Calculated properties

crystal, space group, system, observed, method, remark, result
CoIrNb, #194, pressure: 12 GPa, -, r2SCAN, -, electronic DOS in a window of about ±0.2 eV centered on the Fermi energy 0.701 states/eV per atom
AlGa2P2Sb, #8, -, -, LDA, -, cell volume per atom 22.2 Å³ per atom
AlGaNiRu, #47, -, -, PET-OMat-S (machine-learned potential), without LO-TO splitting, highest Γ-point phonon frequency 356 cm^-1
GeNbNi, #129, -, -, rSCAN, -, E_form -0.49 eV/atom
Cs4Sn3PbSb4, P3m1, -, -, PET-MAD-S 1.6 (machine-learned potential), -, arithmetic mean of the Voigt and Reuss shear moduli 10.62 GPa; Young's modulus (Voigt–Reuss–Hill average) 27.15 GPa; elastic constant C11 38.30 GPa; elastic constant C12 10.47 GPa; elastic constant C13 15.26 GPa; elastic constant C33 26.50 GPa
AgHfPdSi2, #119, at the lattice parameters of HfPdCuSi2, -, r2SCAN, -, electrical resistivity at 300 K 17.7 μΩ-cm
AgNb2, #69, at the lattice parameters of Nb2Cu, -, HSE06, -, computed band-gap energy 0.00 eV
ordered Mg0.75Hg0.25S, #65, sheared by +5.4% between the [100] and [010] axes, -, HISS, -, computed band-gap energy 1.54 eV
cubic AsGa, -, +2.4% strain applied along the [111] axis, unstrained AsGa (F-43m): highest zone-centre phonon 269 cm⁻¹ (far-infrared ellipsometry), PET-OMat-S+D3(BJ) (machine-learned potential), without LO-TO splitting, highest Γ-point phonon frequency 261 cm^-1
CoFe2Ni2Pt, #99, -, -, PET-OMat-S (machine-learned potential), without LO-TO splitting, highest Γ-point phonon frequency 267 cm^-1
Ta4Pd, Fmmm, -, -, PBEsol, -, "electronic DOS in a window of about ±0.2 eV centered on the Fermi energy 1.034 states/eV per atom; arithmetic mean of the Voigt and Reuss shear moduli 54.49 GPa; Young's modulus (Voigt–Reuss–Hill average) 150.5 GPa; polycrystalline Poisson's ratio ν (Hill average) 0.381; longitudinal sound velocity v_l (polycrystalline) 4.176 km/s; speed of sound (shear waves, polycrystal) 1.832 km/s"
Zr5Ru3, P4/mmm, "-2.25% uniaxial strain along [110], other dimensions held", -, PBEsol, -, lowest zone-centre optic mode frequency (negative when imaginary) 63.89 cm^-1